Simulation summary

formula; symmetry; system; theory; result; experiment
huntite-type YAl3(BO3)4; -; -; r²SCAN+rVV10; "crystallographic density Dx 3.76 g/cc; decomposition energy ΔEd (compound minus competing phases) -16 meV/atom; cohesive energy of the solid 6.88 eV/atom"; density 3.72 g/cm³ (huntite type, single crystal)
Y2W3O12; P-1; temperature: 300; Boltzmann equation in PBEsol; "PBEsol-BTE ⟨κ_lat⟩ at room temperature 1.28 W/(m K); lowest directional κL at room temperature from the PBEsol phonon Boltzmann transport equation 1.11 W/(m K); lattice thermal conductivity anisotropy κ_max/κ_min at room temperature (PBEsol, BTE) 1.25; mean relative phonon linewidth at room temperature (BTE, PBEsol) 3.92 %; relative contribution of phonon coherences to the lattice thermal conductivity at room temperature (BTE, PBEsol) 39.60 %"; -
BaHf(BO3)2; R-3; -; r²SCAN0; static k value 11.9; -
Cu3Ta7O19(101); P-1; -; r²SCAN+U; γ_surf 1.24 J m-2; -
rhombohedral PbZrO3; R3c; -; r²SCAN+rVV10; "crystallographic density Dx 8.04 g/cc; decomposition energy ΔEd (compound minus competing phases) 27 meV/atom; cohesive energy of the solid 6.29 eV/atom"; PbZrO3 (Pbam): density 8.3 g/cm³
ScAl7N8; Pm; -; r2SCAN; total magnetic moment per atom 0.00 μB per atom; -
LiGeAsO5; P-1; -; r2SCAN; "shear modulus μ 38 GPa; Young's modulus E 99 GPa"; -
ZnCo2S3; I-4m2; -; r²SCAN+rVV10; heat of formation -0.64 eV/atom; -
TlInAl2As4; I-4; wavelength: 630, thickness: 600, diameter: 10, bias: 0.5, gap: HSE06, bands: semilocal; AMSET (on r²SCAN's bands); "photodiode electron mobility μn 2154.0 cm²/Vs; hole drift mobility in the photodiode 98.1 cm²/Vs"; -
brannerite-type ZnV2O6; -; -; r²SCANh; calculated energy band gap 3.61 eV; band gap 2.09 eV (powder, diffuse reflectance)
Os3PtCu; P-3m1; -; r2SCAN; atomic volume 13.9 Å^3/atom; -
Ra7Th(BO3)6; R-3; temperature: 300; Boltzmann equation in r²SCAN; "orientationally averaged κ_lat at room temperature from r2SCAN 0.65 W/(m K); κ_lat along the lowest-conductivity axis (T = 300 K, BTE, r²SCAN) 0.59 W/(m K); r2SCAN Boltzmann-transport lattice thermal conductivity anisotropy (highest/lowest direction) at room temperature 1.31; mean relative phonon linewidth at room temperature (BTE, r2SCAN) 6.27 %; ratio of coherence conductivity κc to total lattice thermal conductivity κL at room temperature (BTE with the r2SCAN functional) 47.08 %"; -